| Formula | Symmetry | System | Theory | Result | expt. |
|---|---|---|---|---|---|
| Co(OH)3 | R3c | - | r2SCAN+U+rVV10, harmonic | lowest optical phonon at Γ (negative if imaginary) by r2SCAN+U 189 cm⁻¹; highest phonon at Γ without the LO shift by r2SCAN+U 3460 cm⁻¹; lowest phonon among the waves that double the cell (negative if imaginary) by r2SCAN+U 157 cm⁻¹; most imaginary phonon (negative, or 0 if there is none) by r2SCAN+U 0 cm⁻¹; top of the phonon spectrum by r2SCAN+U 3481 cm⁻¹; mean phonon frequency by r2SCAN+U 1005 cm⁻¹ | - |
| Mn3ScAl4O12 | Im-3 | element: Sc | harmonic phonons (r2SCAN+U, with PBEsol+U's Born charges) | lowest optical phonon at Γ (negative if imaginary) by r2SCAN+U -130 cm⁻¹; highest phonon at Γ without the LO shift by r2SCAN+U 717 cm⁻¹; lowest phonon among the waves that double the cell (negative if imaginary) by r2SCAN+U -112 cm⁻¹; most imaginary phonon (negative, or 0 if there is none) by r2SCAN+U -130 cm⁻¹; top of the phonon spectrum by r2SCAN+U 771 cm⁻¹ | - |
| Ra₂VWO₆ | No. 225 | element: V | harmonic phonons (r2SCAN+U, with PBE+U's Born charges) | lowest optical phonon at Γ (negative if imaginary) by r2SCAN+U 102 cm⁻¹; highest phonon at Γ without the LO shift by r2SCAN+U 718 cm⁻¹; lowest phonon among the waves that double the cell (negative if imaginary) by r2SCAN+U 70 cm⁻¹; most imaginary phonon (negative, or 0 if there is none) by r2SCAN+U 0 cm⁻¹; top of the phonon spectrum by r2SCAN+U 721 cm⁻¹; mean phonon frequency by r2SCAN+U 310 cm⁻¹ | - |
| spinel dicobalt titanate | No. 227 | - | harmonic phonons (r2SCAN+U+rVV10, with PBEsol+U's Born charges) | lowest optical phonon at Γ (negative if imaginary) by r2SCAN+U 136 cm⁻¹; highest phonon at Γ without the LO shift by r2SCAN+U 758 cm⁻¹; lowest phonon among the waves that double the cell (negative if imaginary) by r2SCAN+U 104 cm⁻¹; most imaginary phonon (negative, or 0 if there is none) by r2SCAN+U 0 cm⁻¹; top of the phonon spectrum by r2SCAN+U 790 cm⁻¹; mean phonon frequency by r2SCAN+U 355 cm⁻¹ | Co2TiO4 (alloy, Fd-3m): highest zone-centre phonon = 701.8 cm⁻¹ (Raman) |
| Mn₂Ge₃O₈ | No. 166 | element: Ge | harmonic phonons (r2SCAN+U+rVV10, with PBEsol+U's Born charges) | lowest optical phonon at Γ (negative if imaginary) by r2SCAN+U 148 cm⁻¹; highest phonon at Γ without the LO shift by r2SCAN+U 715 cm⁻¹; lowest phonon among the waves that double the cell (negative if imaginary) by r2SCAN+U 61 cm⁻¹; most imaginary phonon (negative, or 0 if there is none) by r2SCAN+U 0 cm⁻¹; top of the phonon spectrum by r2SCAN+U 755 cm⁻¹; mean phonon frequency by r2SCAN+U 401 cm⁻¹ | - |
| Li₃CoO₂(O₂)₂ | No. 166 | - | r2SCAN+U, harmonic | lowest optical phonon at Γ (negative if imaginary) by r2SCAN+U 86 cm⁻¹; highest phonon at Γ without the LO shift by r2SCAN+U 1304 cm⁻¹; lowest phonon among the waves that double the cell (negative if imaginary) by r2SCAN+U 46 cm⁻¹; most imaginary phonon (negative, or 0 if there is none) by r2SCAN+U 0 cm⁻¹; top of the phonon spectrum by r2SCAN+U 1304 cm⁻¹; mean phonon frequency by r2SCAN+U 405 cm⁻¹ | - |
| PaVF₆ | No. 225 | - | harmonic phonons (r2SCAN+U, with PBE+U's Born charges) | lowest optical phonon at Γ (negative if imaginary) by r2SCAN+U -19 cm⁻¹; highest phonon at Γ without the LO shift by r2SCAN+U 586 cm⁻¹; lowest phonon among the waves that double the cell (negative if imaginary) by r2SCAN+U -18 cm⁻¹; most imaginary phonon (negative, or 0 if there is none) by r2SCAN+U -19 cm⁻¹; top of the phonon spectrum by r2SCAN+U 590 cm⁻¹ | - |
| Na2UF8 | I4/mmm | - | r2SCAN+U, harmonic | lowest optical phonon at Γ (negative if imaginary) by r2SCAN+U -10 cm⁻¹; highest phonon at Γ without the LO shift by r2SCAN+U 578 cm⁻¹; lowest phonon among the waves that double the cell (negative if imaginary) by r2SCAN+U 28 cm⁻¹; top of the phonon spectrum by r2SCAN+U 578 cm⁻¹ | - |
| Cs₂NaCeI₆ | No. 225 | - | harmonic phonons (r2SCAN+U, with PBE+U+D3's Born charges) | lowest optical phonon at Γ (negative if imaginary) by r2SCAN+U -21 cm⁻¹; highest phonon at Γ without the LO shift by r2SCAN+U 149 cm⁻¹; lowest phonon among the waves that double the cell (negative if imaginary) by r2SCAN+U -21 cm⁻¹; most imaginary phonon (negative, or 0 if there is none) by r2SCAN+U -21 cm⁻¹; top of the phonon spectrum by r2SCAN+U 170 cm⁻¹ | - |
| Ra₂HfWO₆ | No. 139 | - | harmonic phonons (r2SCAN+U, with PBEsol+U's Born charges) | lowest optical phonon at Γ (negative if imaginary) by r2SCAN+U 96 cm⁻¹; highest phonon at Γ without the LO shift by r2SCAN+U 771 cm⁻¹; lowest phonon among the waves that double the cell (negative if imaginary) by r2SCAN+U 64 cm⁻¹; most imaginary phonon (negative, or 0 if there is none) by r2SCAN+U 0 cm⁻¹; top of the phonon spectrum by r2SCAN+U 771 cm⁻¹; mean phonon frequency by r2SCAN+U 285 cm⁻¹ | - |